Calculated properties

Q: What does HSE06 give for the Na_{Ga} defect (site 1 of 2) in alpha′-digallium trisulfide (Cc) (25% Na)?
A: The calculated largest energy gap near the Fermi level is 3.344 eV and the calculated energy gap between occupied and unoccupied states is 3.344 eV.
When undoped Ga2S3 (α, monoclinic, Cc) is measured, the optical gap is 3.44 eV.

Task: estimate the PBEsol result for Rb2PdH4 (I4/mmm).
Answer: calculated largest energy gap near the Fermi level 2.544 eV and calculated energy gap between occupied and unoccupied states 2.544 eV

Task: estimate the HSE06 result for La substituting for Y in Y3ScO6 (R-3) (1 in 12).
Answer: calculated largest energy gap near the Fermi level 6.075 eV and calculated energy gap between occupied and unoccupied states 6.075 eV

Task: estimate the HSE06 result for monoclinic diarsenic tritelluride.
Answer: calculated largest energy gap near the Fermi level 0.831 eV and calculated energy gap between occupied and unoccupied states 0.831 eV
When it is measured, the band gap is 1.0 eV (monoclinic, 0 K).

Q: What does HSE06 give for Hf2Sn2Ge4SO15 (Cm) (middle pair)?
A: The calculated largest energy gap near the Fermi level is 1.970 eV and the calculated energy gap between occupied and unoccupied states is 1.970 eV.

Task: estimate the vdW-DF2 result for ordered Mg0.125Cd0.125Zn0.75Se (P-4m2).
Answer: calculated largest energy gap near the Fermi level 1.252 eV and calculated energy gap between occupied and unoccupied states 1.252 eV

Q: What does HSE06 give for the Vac_{Te} (q = 0) defect (site 4 of 6) in Cd4Zn3SeTe6 (R3m) (42-atom cell)?
A: The calculated largest energy gap near the Fermi level is 1.259 eV and the calculated energy gap between occupied and unoccupied states is 1.259 eV.

Q: What does r2SCAN+rVV10 give for the Br_{S} defect (site 2 of 3) in ordered ZrS1.5Te0.5 (C2/m) (1 in 18)?
A: The calculated largest energy gap near the Fermi level is 0.241 eV and the calculated energy gap between occupied and unoccupied states is 0.000 eV.

Task: estimate the LDA result for 1T-hafnium(IV) sulfide (P-3m1).
Answer: calculated largest energy gap near the Fermi level 0.881 eV and calculated energy gap between occupied and unoccupied states 0.881 eV
As measured, HfS2 (P-3m1) has a band gap of 2.0 eV (1T layered).

Task: estimate the HSE06 result for SnSSe (R3m).
Answer: calculated largest energy gap near the Fermi level 1.349 eV and calculated energy gap between occupied and unoccupied states 1.349 eV
As measured, SnSSe (alloy, P-3m1) has a band gap of 1.59 eV (nanostructure, diffuse reflectance).

Task: estimate the GW (G0W0@r2SCAN) result for As substituting for P in BaTiP2S8 (P-3) (1 in 6).
Answer: calculated largest energy gap near the Fermi level 1.739 eV and calculated energy gap between occupied and unoccupied states 1.739 eV

Task: estimate the TASK result for CsLi2H6N3 (Cmcm).
Answer: calculated largest energy gap near the Fermi level 4.613 eV and calculated energy gap between occupied and unoccupied states 4.613 eV

Q: What does DSH give for CaGe2O5 (P-1)?
A: The calculated largest energy gap near the Fermi level is 6.291 eV and the calculated energy gap between occupied and unoccupied states is 6.291 eV.

Task: estimate the HSE06 result for a neutral H interstitial in antifluorite Na2Se (Fm-3m) (24-atom cell).
Answer: calculated largest energy gap near the Fermi level 1.452 eV, calculated energy gap between occupied and unoccupied states 1.452 eV, total magnetization of the cell 1 μ_B and largest local spin magnetic moment μ_spin 0.221 μ_B

Q: What does HISS give for the Re_{Zr} defect in ferroelectric orthorhombic zirconium(IV) oxide (1 in 8)?
A: The calculated largest energy gap near the Fermi level is 3.839 eV, the calculated energy gap between occupied and unoccupied states is 3.839 eV and the total magnetization of the cell is 3 μ_B.
Measurements on ZrO2 (phase not stated) find a band gap of 5.8 eV (gate oxide).

Q: What does MS0 give for Ca2SiS4 (Fddd)?
A: The calculated largest energy gap near the Fermi level is 3.347 eV and the calculated energy gap between occupied and unoccupied states is 3.347 eV.